Calculated properties

CN5Ta4W2 (Pm) / DFT (r2SCAN) / electronic DOS in a window of about ±0.4 eV centered on the Fermi energy 0.312 states/eV per atom
CGe3Si2Sn2 (R3m) / WC / electronic DOS in a window of about ±0.4 eV centered on the Fermi energy 0.103 states/eV per atom
BiIn (Immm) / DFT (LDA) / electronic DOS in a window of about ±0.4 eV centered on the Fermi energy 0.473 states/eV per atom
AlCuTi2 (P4/mmm) / DFT (LDA) / electronic DOS in a window of about ±0.4 eV centered on the Fermi energy 0.927 states/eV per atom
CuS2Zn (P3m1), P substituting for S (next to 1 Cu and 3 Zn), under +2% of biaxial strain in the (0001) plane, 5.56% P / DFT (r2SCAN) / electronic DOS in a window of about ±0.4 eV centered on the Fermi energy 0.545 states/eV per atom
CGeSi4 (Imm2), neutral Si vacancy (site 1 of 4), 30-atom cell / GFN1-xTB (tight binding) / electronic DOS in a window of about ±0.4 eV centered on the Fermi energy 0.174 states/eV per atom
epsilon-H2Zr / TPSS / electronic DOS in a window of about ±0.4 eV centered on the Fermi energy 0.243 states/eV per atom
Ti2CN (R-3m) / WC / electronic DOS in a window of about ±0.4 eV centered on the Fermi energy 0.319 states/eV per atom
As2In5Sb3 (R3m), Mg substituting for In (site 2 of 5), 6.67% Mg / DFT-PBEsol (remark: doubtful) / electronic DOS in a window of about ±0.4 eV centered on the Fermi energy 0.141 states/eV per atom
NiPt3Si8Ti4 (Pm), neutral Si vacancy (next to 4 Pt and 2 Ti), 32-atom cell / DFT-PBE / electronic DOS in a window of about ±0.4 eV centered on the Fermi energy 0.618 states/eV per atom
Co3GeNiSi3 (R3), neutral Si vacancy, 32-atom cell / DFT-PBEsol / electronic DOS in a window of about ±0.4 eV centered on the Fermi energy 0.375 states/eV per atom
CrNbSe4 (Pmn2_1) / rev-vdW-DF2 / electronic DOS in a window of about ±0.4 eV centered on the Fermi energy 0.454 states/eV per atom / spin polarisation of the electronic states near the Fermi level 9.06 % / largest single-site spin moment (m_max) 2.445 Bohr magnetons
As2CoLi2Mn (P-4m2), Sn substituting for As, 25% Sn / DFT-PBE (remark: doubtful) / electronic DOS in a window of about ±0.4 eV centered on the Fermi energy 0.519 states/eV per atom / spin polarisation of the electronic states near the Fermi level -4.94 % / total spin moment per cell 3.485 Bohr magnetons / largest single-site spin moment (m_max) 2.579 Bohr magnetons
NPa (Fm-3m), Y substituting for Pa, 1 in 27 / DFT-PBEsol / electronic DOS in a window of about ±0.4 eV centered on the Fermi energy 0.749 states/eV per atom
PtTe (R-3m), Br substituting for Te, 1 in 14 / r2SCAN+D3(BJ) / electronic DOS in a window of about ±0.4 eV centered on the Fermi energy 0.420 states/eV per atom
Ge3Si4Sn (Cm) / DFT (r2SCAN) / electronic DOS in a window of about ±0.4 eV centered on the Fermi energy 0.085 states/eV per atom
MgY2 (R32), Sc substituting for Y (next to 4 Mg and 8 Y), 1 in 16 / rev-vdW-DF2 / electronic DOS in a window of about ±0.4 eV centered on the Fermi energy 1.260 states/eV per atom
Hf6N13OZr8 (P-1) / DFT-PBEsol / electronic DOS in a window of about ±0.4 eV centered on the Fermi energy 0.311 states/eV per atom
N4Ti3Zr (Pm-3m), neutral Zr vacancy, 32-atom cell / DFT-PBEsol / electronic DOS in a window of about ±0.4 eV centered on the Fermi energy 0.400 states/eV per atom
SnTe2 (Pa-3) / DFT (r2SCAN) (remark: doubtful) / electronic DOS in a window of about ±0.4 eV centered on the Fermi energy 0.567 states/eV per atom
paramelaconite (Cu4O3) / DFT-PBEsol / electronic DOS in a window of about ±0.4 eV centered on the Fermi energy 0.485 states/eV per atom / spin polarisation of the electronic states near the Fermi level 2.78 % / largest single-site spin moment (m_max) 0.191 Bohr magnetons; vs observed: ordered moment = 0.46 μB (for Cu, on Cu²⁺, the only magnetic site, by neutron diffraction, on a natural single crystal)
InGaN2 (P4/mmm) / DFT-PBEsol (remark: doubtful) / electronic DOS in a window of about ±0.4 eV centered on the Fermi energy 0.091 states/eV per atom
CoNi2PtSi4 (P2_1/m) / DFT (r2SCAN) / electronic DOS in a window of about ±0.4 eV centered on the Fermi energy 0.269 states/eV per atom
Si4TaTi3 (Pmmm) / DFT (r2SCAN) / electronic DOS in a window of about ±0.4 eV centered on the Fermi energy 0.544 states/eV per atom